Calculated properties

[PBE] HfVO4 (P-421m), +2% biaxial strain in the (001) plane: total magnetic moment per atom = 0.17 μB/atom
[PBE] orthorhombic PdNi3 (Cmmm, #65): total magnetic moment per atom = 0.57 μB/atom [expt.: Ni0.75Pd0.25 (alloy, Fm-3m): saturation moment per atom 0.59 μB]
[optB88-vdW] MoVS4 (P-6m2): total magnetic moment per atom = 0.12 μB/atom
[PBEsol] tetragonal RbCuMnS2 (I-4m2, #119), ε_biax = -4.5% in the (001) plane: total magnetic moment per atom = 1.00 μB/atom
[HSE06] monoclinic CrNbAs2Cl2 (P2/m, #10): total magnetic moment per atom = 0.00 μB/atom
[PBE] MnFe4Co2Ni3 (P4mm): total magnetic moment per atom = 1.46 μB/atom
[PBE] half-Heusler DyPtBi (remark: not the ground state): total magnetic moment per atom = 1.61 μB/atom
[LDA] Fe2Co2N (P4/mmm), -0.8% biaxial strain in the (001) plane: total magnetic moment per atom = 1.43 μB/atom
[PBEsol] tetragonal Mn3Ag2Cu5 (P4/mmm, #123), (001) biaxial strain, ε∥ = +1.6%, ε⊥ = 0: total magnetic moment per atom = 1.11 μB/atom
[r²SCAN] hexagonal MoReTe4 (P-6m2, #187): total magnetic moment per atom = 0.16 μB/atom
[r²SCAN] monoclinic ordered K0.25Li0.75FeF3 (Pm, #6): total magnetic moment per atom = 0.00 μB/atom
[r²SCAN] orthorhombic CsCdVF6 (Imma, #74): total magnetic moment per atom = 0.00 μB/atom
[PBE] MgCo3C2 (P6422): total magnetic moment per atom = 0.00 μB/atom
[r²SCAN] trigonal CuNiAlF6 (P321, #150): total magnetic moment per atom = 0.22 μB/atom
[PBE] RuCo3Si4 (R3), -1.5% biaxial strain in the (0001) plane: total magnetic moment per atom = 0.12 μB/atom
[PBE] spinel Co2SiO4, ε_biax = -1.5% in the (001) plane: total magnetic moment per atom = 0.86 μB/atom